First-principles data

According to PBE+U, ilmenite nickel titanate has a volume of 10 Å³/atom. When it is measured, the volume is 10.11 Å³/atom (diffraction).
At the PBE level, MoWN2 (molybdenum tungsten nitride) in Pmm2 shows a volume of 10 Å³/atom.
At the r2SCAN level, CGe3 in P2_1/m shows a volume of 18 Å³/atom.
According to LDA, Mg3ZnO4 (magnesium zinc oxide) in Pm-3m has a volume of 9 Å³/atom.
According to MACE-MPA-0 (machine-learned potential), PbCaTa2O6 (lead calcium tantalum oxide) in I-42m has a volume of 13 Å³/atom.
At the revPBE+D3(BJ) level, In2Ge2O7 in Fd-3m shows a volume of 11 Å³/atom. As measured, In2Ge2O7 (C2/m) has a volume of 12.54 Å³/atom (diffraction).
According to SevenNet-l3i5+D3(BJ) (machine-learned potential), ScLuIn2O6 (scandium lutetium indium oxide) in I-42m has a volume of 13 Å³/atom.
According to r2SCAN, Zn2SeTe in R3m has a volume of 26 Å³/atom.
At the PBEsol level, corundum-type Mg4Ta2O9 in P-3c1 (+1.5% biaxial strain in the (11-20) plane) shows a volume of 11 Å³/atom. In experiments on unstrained Mg4Ta2O9 (P-3c1), the volume is 10.82 Å³/atom (diffraction).
According to SevenNet-l3i5 (machine-learned potential), AsLi2O6Sb in R3 has a volume of 11 Å³/atom.
At the MACE-MPA-0 (machine-learned potential) level, Bi2NiO6Si in R3 shows a volume of 12 Å³/atom.
According to LDA, GaSb2 in Pa-3 has a volume of 25 Å³/atom.
At the PET-OMat-S (machine-learned potential) level, Sr2AgAuBi2 intermetallic in P-6m2 shows a volume of 31 Å³/atom.
According to PET-OMat-S (machine-learned potential), LaYAl2O6 (lanthanum yttrium aluminum oxide) in R32 has a volume of 11 Å³/atom.
At the bond-order (force field) level, Cd2SeTe in R3m (-1.5% (0001) biaxial strain) shows a volume of 30 Å³/atom.
According to PBE, Cu3Al5 in Pm (+1% uniaxial strain along [100]) has a volume of 15 Å³/atom.